Simulation summary

We ran r2SCAN on ordered W₀.₅Mo₀.₅ (C2/m, monoclinic) and found that its elastic constant (C46) is 0.1 GPa.
We ran r2SCAN+rVV10 on CuC10N3H9Cl2 (C2) and found that its magnetisation is 0.044 T.
We ran r2SCAN on Ni₁₅Fe₂Ca₂ (R3̄m, rhombohedral) and found that its nearest neighbours (Fe–Fe) is 2.30 Å, its nearest neighbours (Ni–Ni) is 2.36 Å and its nearest neighbours (Ca–Ni) is 2.94 Å.
When GeOF₂ (P2₁, monoclinic) is calculated with r2SCAN+rVV10, the electron mass (along b) is 0.54 m_e, the electron mass (at 4° from the normal to the ab plane) is 0.58 m_e and the electron mass (at 4° from a) is 0.64 m_e.
When Rh₈Sr₃B₆ (Fmmm, orthorhombic) is calculated with r2SCAN, the nearest neighbours (Rh–B) is 2.14 Å, the nearest neighbours (Sr–B) is 3.02 Å and the nearest neighbours (Sr–Sr) is 3.13 Å.
We ran r2SCAN on Fe₈Ta₃Ti (R3m, rhombohedral) and found that its plasma frequency is 3.29 eV, its rms Fermi velocity is 2.55 ×10⁵ m/s, its resistivity times mean free path is 12.8 ×10⁻¹⁶ Ω m², its lowest plasma frequency is 2.92 eV, its highest plasma frequency is 3.46 eV and its resistivity times mean free path along best axis is 11.3 ×10⁻¹⁶ Ω m².
When ZrScSr₂O₆ (C2/m, monoclinic) is calculated with r2SCAN, the mean Bader charge (Sr) is 1.63 e, the mean Bader charge (Sc) is 2.10 e, the mean Bader charge (Zr) is 2.63 e and the mean Bader charge (O) is -1.33 e.
When Al₂ScGe (I4/mmm, tetragonal) is calculated with r2SCAN, the absorption of a small sphere in water (400 to 700 nm) is 9.2 μm²/μm³ and the absorption of a small sphere in water (700 to 1350 nm) is 4.1 μm²/μm³.
When Pd₈Mg₂Te (Immm, orthorhombic) is calculated with r2SCAN, the absorption of a small sphere in water (400 to 700 nm) is 20 μm²/μm³ and the absorption of a small sphere in water (700 to 1350 nm) is 5.1 μm²/μm³.
We ran r2SCAN+rVV10 on Cs4FeSe4 (P42/nmc) and found that its effective density of valence states at 300 K is 2.1e+20 per cm³, its distance to the next valence band of its spin is 0.00 eV and its distance to the valence top of the other spin is 0.17 eV.
We ran r2SCAN on NiPt3 (P-6m2) and found that its electrons per atom (filled shells, Ni 3d) is 8.6, its band centre from the Fermi level (filled shells, Ni 3d) is -2.27 eV, its electrons per atom (filled shells, Pt 5d) is 9.0 and its band centre from the Fermi level (filled shells, Pt 5d) is -3.46 eV.
When VMo4Ir5 (P4/mmm) is calculated with r2SCAN, the unscreened plasma energy of free electrons is 7.03 eV, the least unscreened plasma energy over polarisations is 5.74 eV, the lowest plasmon is 13.18 eV, the sunlight absorbed by an opaque piece is 33 %, the daylight through a 10 nm film is 10 % and the width of hyperbolic range is 0.00 eV.
We ran r2SCAN on InAg₆Mg₂ (P4₂/mnm, tetragonal) and found that its plasma frequency is 6.69 eV, its rms Fermi velocity is 10.4 ×10⁵ m/s, its resistivity times mean free path is 12.1 ×10⁻¹⁶ Ω m², its lowest plasma frequency is 6.60 eV, its highest plasma frequency is 6.85 eV and its resistivity times mean free path along best axis is 11.3 ×10⁻¹⁶ Ω m².
We ran HSE06 on Y₆GeS₄ (Cmcm, orthorhombic) and found that its calculated band gap is 0.0 eV.
We ran r2SCAN on ScCa₂SbO₆ (P2₁/c, monoclinic) and found that its field gradient Vzz (Ca) is -2.43 ×10²¹ V/m², its field gradient's asymmetry (Ca) is 0.09, its quadrupole coupling size (Ca) is 2.40 MHz, its highest NQR line (Ca) is 0.513 MHz, its field gradient Vzz (Sc) is -0.56 ×10²¹ V/m² and its field gradient's asymmetry (Sc) is 0.90.
When AgMgBa₃ (Cmcm, orthorhombic) is calculated with r2SCAN, the mean Bader charge (Ba) is 0.81 e, the mean Bader charge (Mg) is -1.00 e and the mean Bader charge (Ag) is -1.44 e.
We ran r2SCAN+rVV10 on SbSe2 (Cmcm) and found that its mean Bader charge (Sb) is 1.00 e and its mean Bader charge (Se) is -0.50 e.
When C₁₇H₁₂BrFN₂O₂ (P1̄, triclinic) is calculated with r2SCAN + SOC, the valence spin splitting is 0.00 meV, the valence spin splitting coefficient α is 0.00 eV Å, the conduction spin splitting is 0.00 meV and the conduction spin splitting coefficient α is 0.00 eV Å.
When CaAuAl6 (P4/mmm) is calculated with r2SCAN, the nearest neighbours (Al–Al) is 2.56 Å, the nearest neighbours (Au–Al) is 2.61 Å and the nearest neighbours (Ca–Al) is 3.27 Å.
When CuZnS₂O₈ (C2/m, monoclinic) is calculated with r2SCAN, the elastic constant (C11) is 132 GPa, the elastic constant (C12) is 57.4 GPa, the elastic constant (C13) is 30.3 GPa, the elastic constant (C22) is 189 GPa, the elastic constant (C23) is 59.1 GPa and the elastic constant (C33) is 97.2 GPa.
When Sr3Sn4Sb (I4/mcm) is calculated with r2SCAN, the absorption of a small sphere in water (400 to 700 nm) is 16 μm²/μm³ and the absorption of a small sphere in water (700 to 1350 nm) is 4.3 μm²/μm³.
When Ag₆GeF₁₂ (R3̄, rhombohedral) is calculated with r2SCAN, the shear modulus is 8.2 GPa, the Young's modulus is 23.7 GPa, the Poisson ratio is 0.44, the density is 5.66 g/cm³, the hydrostatic bulk modulus is 61.9 GPa and the universal anisotropy index is 0.78.
We ran r2SCAN on AgCuRb₂H₄ (Fddd, orthorhombic) and found that its field gradient Vzz (Rb) is 3.31 ×10²¹ V/m², its field gradient's asymmetry (Rb) is 0.79, its quadrupole coupling size (Rb) is 10.7 MHz, its highest NQR line (Rb) is 5.87 MHz, its field gradient Vzz (Cu) is -4.01 ×10²¹ V/m² and its field gradient's asymmetry (Cu) is 0.02.
We ran r2SCAN on IrRuTi₂ (P4/mmm, tetragonal) (remark: metallic, and in good metals electrons carry most of the heat) and found that its bulk over shear modulus is 2.47, its longitudinal sound speed is 5.75 km/s, its transverse sound speed is 2.95 km/s, its mean sound speed is 3.30 km/s, its Debye temperature is 402 K and its minimum lattice thermal conductivity is 1.1 W/(m K).
We ran r2SCAN+rVV10 on Cs₂P (P1̄, triclinic) and found that its site moments (P) is 0.10 μB.
Experiment gives CuInTe2 (I-42d) a density of 6.02 g/cm³ (298 K) and a bulk modulus of 45 GPa (at room temperature). Experiment gives CuInTe2 (chalcopyrite, I-42d) a Young's modulus of 64 GPa (ultrasound). Experiment gives CuInTe2 (I-42d) a Poisson's ratio of 0.313. We ran r2SCAN+rVV10 on CuAu-ordered CuInTe2 (P-4m2) and found that its shear modulus is 21.4 GPa, its Young's modulus is 56.5 GPa, its Poisson ratio is 0.32, its density is 6.03 g/cm³, its hydrostatic bulk modulus is 52.4 GPa and its universal anisotropy index is 0.81.
When In₇CuSr₂ (P4̄m2, tetragonal) is calculated with r2SCAN, the plasma frequency is 4.31 eV, the rms Fermi velocity is 8.59 ×10⁵ m/s, the resistivity times mean free path is 23.7 ×10⁻¹⁶ Ω m², the lowest plasma frequency is 2.07 eV, the highest plasma frequency is 5.07 eV and the resistivity times mean free path along best axis is 17.5 ×10⁻¹⁶ Ω m².
When AmCuCs₂Cl₆ (Fm3̄m, cubic) is calculated with r2SCAN+rVV10, the unscreened plasma energy of free electrons is 0.93 eV, the lowest plasmon is 0.91 eV, the width of clear window above plasmon is 3.07 eV, the sunlight absorbed by an opaque piece is 89 %, the daylight through a 10 nm film is 98 % and the mean interband ε2 from 800 to 2500 nm is 1.6.
When ZnMnSe2 (R3m) is calculated with r2SCAN shifted to the HSE06 gap, the refractive index at 589 nm (across c) is 2.61 and the refractive index at 589 nm (along c) is 2.58.
When RhMgF₆ (P312, trigonal) is calculated with r2SCAN, the distance to the next valence band of its spin is 0.00 eV.
We ran r2SCAN on A15 W₃Si and found that its electrons per atom (filled shells, W 5d) is 5.1, its band centre from the Fermi level (filled shells, W 5d) is -3.55 eV, its electrons per atom (filled shells, Si 3p) is 2.9 and its band centre from the Fermi level (filled shells, Si 3p) is -5.12 eV.
We ran r2SCAN+rVV10 on H₃PO₄ (P2₁/c, monoclinic) and found that its electron effective mass is 0.53 electron masses.